compound & space group & functional & aa component of the lattice thermal conductivity tensor at 300 K (BTE with r2SCAN force constants) [W/(m·K)] & lattice thermal conductivity along the b axis at 300 K (BTE, r2SCAN) [W/(m·K)] & r2SCAN BTE lattice thermal conductivity along c at 300 K [W/(m·K)] & κ-weighted median phonon MFP (r2SCAN, BTE, 300 K) [nm] & κL (avg., isotopically pure, 300 K, r2SCAN-BTE) [W/(m·K)] & four-phonon contribution to the total scattering rate of heat-carrying phonons at 300 K (BTE, r2SCAN) [%] & measured \\
\hline
thortveitite-type Y2Si2O7 & - & DFT-r2SCAN & 10.77 & 6.03 & 8.26 & 35.8 & 8.36 & 16.3 & thermal conductivity 6.5 W/(m K) (polycrystal, 295 K, TDTR on single grains) \\
Cu2MgSnSe4 & I-4 & DFT-r2SCAN & 4.47 & 4.47 & 4.71 & 174.6 & 4.59 & 15.5 & - \\